| Compound | Space group | System | Theory | Remark | Maximum zone-center phonon frequency (no LO-TO splitting) [cm^-1] | observed |
|---|---|---|---|---|---|---|
| WTiC | P3m1 | - | r2SCAN | without LO-TO splitting | 677 | - |
| ZrHfCaPbO6 | F-43m | - | MACE-MPA-0 (machine-learned potential) | without LO-TO splitting | 832 | - |
| ordered BaZr0.5Ti0.5O3 | P4/mmm | -0.5% isotropic strain within the (100) plane | PET-MAD-S 1.6 (machine-learned potential) | without LO-TO splitting | 704 | - |
| CaZrO3 | P3m1 | +2% biaxial strain in the (0001) plane | rigid-ion Morse (force field) | without LO-TO splitting | 687 | - |
| half-Heusler FeTaSb | F-43m | - | PBE | without LO-TO splitting | 267 | - |
| ordered Ta0.5Nb0.5N | Imm2 | - | PBE | without LO-TO splitting | 581 | - |
| NaFeN | P63mc | -0.5% biaxial strain in the (10-10) plane | PBE | without LO-TO splitting | 673 | - |
| ordered Cd0.5Hg0.5Se0.5Te0.5 | P3m1 | - | Stillinger-Weber (force field) | without LO-TO splitting | 223 | - |
| hexagonal lanthanum trichloride | - | - | PBE | without LO-TO splitting | 241 | highest zone-centre phonon 217 cm⁻¹ (Raman scattering) |
| SiGe | Cm | +1.6% biaxial strain in the (010) plane, other dimensions held | PBE | without LO-TO splitting | 448 | Si0.5Ge0.5 (diamond-type random alloy, Fd-3m): highest zone-centre phonon 490 cm⁻¹ (film, 300 K, Raman scattering) |
| NiNbSi | F-43m | - | revPBE | without LO-TO splitting | 297 | - |
| AlCo2Ta | P4/mmm | - | MACE-MPA-0 (machine-learned potential) | without LO-TO splitting | 311 | - |
| MnPC | Pmm2 | - | MACE-MPA-0 (machine-learned potential) | without LO-TO splitting | 431 | - |
| Hg5CdS6 | P1 | - | SevenNet-0 (machine-learned potential) | without LO-TO splitting | 339 | - |
| L10 GaTi | P4/mmm | -2.4% axial strain in the [001] direction | PBE | without LO-TO splitting | 268 | - |
| Al4PAs3 | Pmm2 | - | MACE-MPA-0+D3(BJ) (machine-learned potential) | without LO-TO splitting | 404 | - |
| hexagonal barium metatitanate | P63/mmc | -1% axial strain in the [1-100] direction | PBE | without LO-TO splitting | 747 | unstrained BaTiO3 (tetragonal perovskite, P4mm): highest zone-centre phonon 520 cm⁻¹ (powder, 300 K, Raman spectroscopy) |
| Ga4Cu4NiIr | P4mm | - | SevenNet-0 (machine-learned potential) | doubtful: it relaxed to a cell whose proportions differ from the given one's by over 8%; without LO-TO splitting | 231 | - |
| Al5InN6 | P3m1 | at p = 15 GPa | PBEsol | without LO-TO splitting | 903 | - |
| Cu2InScO4 | P-3m1 | - | r²SCAN+D3(BJ) | without LO-TO splitting | 746 | - |
| InGa4AlN6 | P3m1 | - | GFN1-xTB (tight binding) | without LO-TO splitting | 529 | - |
| Rb4HfSe4 | P-43m | - | MACE-MPA-0 (machine-learned potential) | without LO-TO splitting | 216 | - |
| alpha-caesium lead triiodide | Pm-3m | - | PET-OMat-S (machine-learned potential) | without LO-TO splitting | 61 | - |
| ordered LiTa0.5Nb0.5O3 | P4/mmm | - | PBE | without LO-TO splitting | 885 | - |
| ordered Hf0.4Zr0.6N | C2/m | - | PET-OMat-S (machine-learned potential) | without LO-TO splitting | 498 | - |
| ordered In0.5Ga0.5As | P3m1 | - | MACE-MPA-0 (machine-learned potential) | without LO-TO splitting | 234 | - |
| Mg4MnO5 | R-3m | - | MACE-MPA-0 (machine-learned potential) | without LO-TO splitting | 554 | - |
| WVSc | Imma | - | PET-OMat-S (machine-learned potential) | without LO-TO splitting | 256 | - |
| Bi2AuAgBa2 | P-6m2 | -1% axial strain in the [0001] direction | PET-OMat-S (machine-learned potential) | without LO-TO splitting | 116 | - |
| cubic perovskite potassium trifluoronickelate | - | -0.75% isotropic strain within the (001) plane | MACE-MPA-0 (machine-learned potential) | not the ground state; without LO-TO splitting | 419 | unstrained KNiF3 (Pm-3m): highest zone-centre phonon 448 cm⁻¹ (at room temperature, by infrared reflectivity) |
| hcp elemental magnesium | P63/mmc | +1.5% axial strain in the [11-20] direction | LDA | without LO-TO splitting | 267 | unstrained Mg (hcp, P63/mmc): highest zone-centre phonon 7.23 THz, or 241 cm⁻¹ (290 K, Γ3+ mode, from force-constant fit to measured phonon data) |
| In3SbSe3Te3 | Pm | - | PBE+D3(BJ) | without LO-TO splitting | 188 | - |